Calculated properties

1. TlAsO₃ (R3̄): HSE06 hybrid DFT computed minimum direct energy gap 3.48 eV
2. Ba₂MgF₆ (P3̄m1): r2SCAN meta-GGA magnetic moment 0.00 μB/atom
3. Rb2TiO3 (Cmcm): r2SCAN meta-GGA mass density 4.23 g cm⁻³, decomposition energy (negative if stable) -38 meV atom⁻¹, crystal binding energy relative to isolated atoms 5.07 eV/atom
4. Sc2Cu2In (P4/mbm): r2SCAN meta-GGA mass density 6.16 g cm⁻³, decomposition energy (negative if stable) -36 meV atom⁻¹, crystal binding energy relative to isolated atoms 4.07 eV/atom, total DOS at the Fermi energy 0.69 per eV per atom
5. Cs₂H(SH) (P4mm): r²SCAN+rVV10 mass density 3.70 g cm⁻³, decomposition energy (negative if stable) 103 meV atom⁻¹, crystal binding energy relative to isolated atoms 2.53 eV/atom
6. Ba₂N (R3̄m): r2SCAN meta-GGA phonon-limited resistivity along the most conductive direction at room temperature 48.78 μΩ-cm
7. La₂CF (R3̄m): r²SCAN+rVV10, harmonic lowest optical phonon frequency ω_opt(Γ) in r2SCAN (< 0 if imaginary) 37 1/cm, r2SCAN maximum zone-center phonon frequency without the nonanalytic correction 428 1/cm, minimum r2SCAN phonon frequency at cell-doubling zone-boundary points (negative if imaginary) 7 1/cm, max. imag. phonon freq. (r2SCAN, listed as negative, 0 if none) 0 1/cm, maximum phonon energy ħω_max (r²SCAN) 430 1/cm, centre of gravity of the r²SCAN vibrational density of states 197 1/cm
8. B2 MgRh: PBEsol, quasi-harmonic to first order direction-averaged linear CTE at room temperature from PBEsol 12.4 ppm/K, average linear thermal expansion coefficient from 300 to 1000 K calculated with PBEsol 13.4 ppm/K, Grüneisen γ (PBEsol, 300 K) 1.77, isochoric thermal pressure coefficient at room temperature calculated with the PBEsol functional 4.62 MPa/K
9. Pb₃MgNb₂O₉ (P3̄m1): r2SCAN meta-GGA mass density 8.24 g cm⁻³, decomposition energy (negative if stable) 33 meV atom⁻¹, crystal binding energy relative to isolated atoms 5.53 eV/atom; vs measured: Pb3MgNb2O9 (perovskite, Pm-3m): density = 8.12 g/cm³ (theoretical density)
10. InAlN2 (Pmc21): r2SCAN meta-GGA dh 0.1 pC/N, minimum principal piezoelectric strain coefficient for a field along the polar axis -3.0 pC/N, maximum shear-mode piezoelectric charge coefficient 7.5 pC/N, k²_max (thickness-shear mode) 5.6 %
11. SrLaPt₂Sb₂ (P6₃/mmc): r2SCAN meta-GGA mass density 9.00 g cm⁻³, decomposition energy (negative if stable) 9 meV atom⁻¹, crystal binding energy relative to isolated atoms 4.91 eV/atom, total DOS at the Fermi energy 0.41 per eV per atom
12. MgBe₂P₂ (P3̄m1): PBEsol, at 300 K with vibrations atomic volume at room temperature with phonon contributions (PBEsol) 14.29 Å³ per atom
13. Tl-1201 (TlSr₂CuO₅): r²SCAN+rVV10, for the best-conducting or the mean polarisation threshold energy for interband transitions to give ε″ = 1 (most conductive or averaged polarisation) 0.35 eV, lowest plasmon excitation energy (polarization-averaged or polarized along the best-conducting direction) 11.87 eV
14. Cs₂HF (Fm3̄m): the Bethe-Salpeter equation (on r²SCAN's bands) lowest singlet exciton binding energy from the Bethe–Salpeter equation 0.822 eV, energy of the first bright exciton relative to the lowest singlet exciton 0.000 meV, total oscillator strength f_tot of the first bright exciton 9.57 per nm³, polarization-maximized oscillator strength of the lowest bright excitonic transition 9.6 per nm³, energy of the lowest singlet exciton relative to the lowest triplet 652.2 meV
15. BaNbVO₆ (Pc): DD-r²SCANH with spin-orbit coupling computed band gap Eg 4.58 eV
16. TbPO₄ (I4₁/amd): HSE06 hybrid DFT (remark: 4f levels left out) computed band gap Eg 8.06 eV
17. LaCuOSe (P4/nmm): HSE06 hybrid DFT computed band gap Eg 2.72 eV; vs measured: band gap = 2.8 eV (direct)
18. Ti₂NbP₂H₂ (R3̄m): r2SCAN meta-GGA (remark: the magnetic order is undecided) magnetic moment 0.08 μB/atom
19. Li₂MgF₄ (Fd3̄m): r2SCAN meta-GGA mass density 2.71 g cm⁻³, decomposition energy (negative if stable) 80 meV atom⁻¹, crystal binding energy relative to isolated atoms 4.57 eV/atom
20. NS (Cmc2₁): r2SCAN meta-GGA average volume per atom 19.2 Å³ per atom
21. NaLi(NO₃)₂ (Pc): r2SCAN meta-GGA computed band gap Eg 3.59 eV
22. BaRh2P2 (I4/mmm): anisotropic Eliashberg theory in PBEsol anisotropic Eliashberg Tc 1.4 K; vs measured: superconducting temperature = 1 K (by resistivity and heat capacity, on single crystals)
23. VNiB₂ (Pnma): r2SCAN meta-GGA E_f -0.56 eV/atom
24. Ge₂TeBr₂ (R3̄m): r²SCAN+rVV10 E_f -0.31 eV/atom
25. Cu₃Ga₃Se₄Br₄ (I222): HSE06 hybrid DFT computed minimum direct energy gap 2.04 eV
26. Mo₂N (P6₃/mmc): r2SCAN meta-GGA magnetic moment 0.00 μB/atom
27. NaLiTe (Pnma): r²SCAN+rVV10 Eb (lowest exciton, electronic + ionic screening) 0.0416 eV, lowest-exciton radius r_exc including lattice polarization 18.4 Å, energy below which phonons contribute 90% of the ionic screening 42 meV, phonon-screening-induced relative reduction in Eb of the lowest exciton 57 %, ratio Eb/ħω_ph for the direct exciton and the highest-frequency polar phonons 0.99
28. Cu₃VO₄ (Cm): r2SCAN meta-GGA computed band gap Eg 0.88 eV; vs measured: Cu3VO4 (I-42m): optical gap = 1.17 eV (roughly, at an unstated temperature, by diffuse reflectance, on a powder)
29. Ge(NH2)2 (Cmc21): r²SCAN+rVV10 computed band gap Eg 1.17 eV
30. Tl₂PbSe₂ (R3̄m): r²SCAN+rVV10 mass density 8.44 g cm⁻³, decomposition energy (negative if stable) 3 meV atom⁻¹, crystal binding energy relative to isolated atoms 3.16 eV/atom
31. ScZr (Fd3̄m): PBEsol, at 300 K with vibrations atomic volume at room temperature with phonon contributions (PBEsol) 22.72 Å³ per atom
32. AlGeSbO6 (P312): HSE06 hybrid DFT magnetic moment 0.00 μB/atom